DFT results

InCu3O2 (space group R-3m, #166) by MACE-MPA-0 (machine-learned potential) (remark: doubtful: it relaxed to a cell whose proportions differ from the given one's by over 8%) -> E_f -0.53 eV atom⁻¹
BaPbHf2O6 (space group P4/mmm, #123), (001) plane strained biaxially by -3% by SevenNet-l3i5 (machine-learned potential) -> energy relative to the unstrained structure 31.86 meV/atom, average of the two in-plane principal stresses (tension taken as positive) -12.47 GPa
K2Co3ZrF12 (space group R-3m, #166) by PBE+U -> E_f -2.99 eV atom⁻¹
SnBi (space group I-4m2, #119), (100) plane strained biaxially by +2.4% by PET-OMat-S (machine-learned potential) -> energy relative to the unstrained structure 3.866 meV/atom, average of the two in-plane principal stresses (tension taken as positive) 0.997 GPa
HfNbTi2Si4 (space group Pmmm), at 10 GPa by PBEsol -> atomic volume 14.3 Å³ per atom
W3MoS8 (space group Imm2), -2% uniaxial strain along [100] by GFN1-xTB (tight binding) -> hole effective mass (harmonic mean over directions) 0.774 m₀, energy relative to the unstrained structure 4.132 meV/atom, uniaxial tensile stress (negative in compression) -3.962 GPa
NbMoS2Se2 (space group P3m1, #156), (0001) plane strained biaxially by -2.4% by GFN1-xTB (tight binding) -> density of electronic states g(E) within roughly 0.2 eV on either side of the Fermi level 0.735 states/eV per atom, energy relative to the unstrained structure 9.493 meV/atom, average of the two in-plane principal stresses (tension taken as positive) -3.787 GPa
trigonal Se (space group P3221) by PBE+D3 -> atomic volume 25.6 Å³ per atom; vs expt.: volume = 26.10 Å³/atom (diffraction)